First-principles data

Crystal & Space group & Case & Theory & V/N [A^3/atom] & expt. \\
\hline
YMgSi & Pnma & - & PBE & 21.6 & - \\
BaNiAs & P63/mmc & - & PBEsol & 23.0 & - \\
beta-TeI & - & - & optB86b-vdW & 38.8 & volume = 37.97 Å³/atom (diffraction) \\
tephroite (Mn$_{2}$SiO$_{4}$) & - & - & HSE06 & 11.6 & volume = 11.61 Å³/atom (diffraction) \\
Na$_{2}$LaBiTe$_{4}$ & C2/m & - & r2SCAN+rVV10 & 33.2 & - \\
HgPo & P3$_{1}$21 & - & r2SCAN+rVV10 & 32.9 & HgPo (Fm-3m): volume = 30.52 Å³/atom (diffraction) \\
RbFeCl4 & Pnma & - & r2SCAN+U+rVV10 & 29.7 & volume = 31.08 Å³/atom (293 K, diffraction) \\
Li$_{4}$I$_{3}$Br & I-42m & - & PBE & 31.3 & - \\
Li3Sc5Rh2Cd2 & F-43m & no spin & r2SCAN & 21.1 & - \\
Mo$_{3}$CS$_{3}$ & P6$_{3}$/m & - & PBE & 16.1 & - \\
PbTa2O6 & Amm2 & - & r2SCAN & 13.9 & - \\
AlTi$_{3}$N$_{4}$ & Pm-3m & - & r2SCAN & 9.3 & - \\
CaHfF$_{6}$ & P-31c & - & HSE06 & 18.2 & - \\
KNiSnO$_{4}$ & C2 & - & r2SCAN & 14.4 & - \\
MnZrF$_{6}$ & Imma & - & r2SCAN+U & 22.0 & - \\
Ba$_{2}$OCl$_{2}$ & Ibam & - & r2SCAN+rVV10 & 28.4 & - \\
Ba2SiS4 & P21/m & - & PBE & 27.8 & - \\
YbAg$_{2}$ & Imma & - & r2SCAN & 22.2 & volume = 22.93 Å³/atom (diffraction) \\
Bi2O3 & C2 & - & PBE & 15.9 & Bi2O3 (P-421c): volume = 16.91 Å³/atom (diffraction) \\
S2O3Cl4 & P1 & no spin & r2SCAN+D4 & 21.4 & - \\
SrNiTeO$_{6}$ & R3 & - & r2SCAN+U & 14.1 & - \\
Hf5AlSn2 & I4/mcm & - & r2SCAN & 21.0 & - \\
cryolite (Na$_{3}$AlF$_{6}$) & - & - & r2SCAN & 11.5 & volume = 11.72 Å³/atom (diffraction) \\
TlK₂ClF₄ & P4/mmm & - & r2SCAN & 17.8 & - \\